Q: What does SevenNet-0+D3(BJ) (machine-learned potential) give for ScGaO3 (C2/m)?
A: The cell volume per atom is 11.9 Å3/atom.

Task: estimate the DFT (PBEsol) result for Cd1 O7 V2 Zn1 (C2, #5) (C2 configuration, 100% heteroatomic pairs).
Answer: cell volume per atom 12.9 Å3/atom

Task: estimate the PET-OMat-S (machine-learned potential) result for InAlPAs (Pmm2) (-3% biaxial strain in the (001) plane).
Answer: cell volume per atom 24.1 Å3/atom

Task: estimate the DFT-LDA result for Al1 As1 B1 N1 (P3m1, #156).
Answer: cell volume per atom 14.0 Å3/atom

Q: What does PET-OMat-S (machine-learned potential) give for Sc1 Ti2 V1 (Pmm2, #25)?
A: The cell volume per atom is 17.8 Å3/atom.

Task: estimate the DFT-LDA result for Hf1 N6 Ta1 V4 (P3m1, #156) (-2.4% (10-10) biaxial strain).
Answer: cell volume per atom 8.9 Å3/atom

Task: estimate the DFT (PBEsol) result for L10 FeNi (P4/mmm, #123) (under 1.5 GPa pressure).
Answer: cell volume per atom 10.7 Å3/atom
Experimentally, FeNi (P4/mmm) at ambient pressure has a volume of 11.49 Å³/atom (diffraction).

Q: What does DFT (PBE) give for Ag1 Zn3 (P-6m2, #187) (+3.6% (0001) biaxial strain)?
A: The cell volume per atom is 16.2 Å3/atom.

Task: estimate the DFT (PBEsol) result for ZrSiO4 (zirconium silicate) (F-43m, #216) (under 1.5 GPa pressure) (remark: doubtful).
Answer: cell volume per atom 22.9 Å3/atom
In the lab, ZrSiO4 (I41/amd) at ambient pressure shows a volume of 10.86 Å³/atom (diffraction).

Task: estimate the PET-OMAD-S (machine-learned potential) result for MoN (molybdenum mononitride) (P6_3/mmc, #194).
Answer: cell volume per atom 9.8 Å3/atom
Experimentally, MoN (P63mc) has a volume of 10.01 Å³/atom (diffraction).

Task: estimate the DFT (PBE) result for Ta3Nb3Pb2 (R32).
Answer: cell volume per atom 19.6 Å3/atom

Task: estimate the WC result for hexagonal tungsten trioxide (P6/mmm, #191).
Answer: cell volume per atom 15.1 Å3/atom
Experiment gives it a volume of 14.99 Å³/atom (diffraction).

Q: What does r²SCAN+rVV10 give for Cd2SSe (P4/nmm)?
A: The cell volume per atom is 21.3 Å3/atom.

Q: What does DFT (PBEsol) give for CoGe (F-43m)?
A: The cell volume per atom is 17.5 Å3/atom.

Q: What does SevenNet-0 (machine-learned potential) give for Li2MnV3O8 (R3m)?
A: The cell volume per atom is 10.9 Å3/atom.

Task: estimate the WC result for wurtzite aluminum antimonide.
Answer: cell volume per atom 29.5 Å3/atom
As measured, AlSb (F-43m) has a volume of 28.86 Å³/atom (diffraction).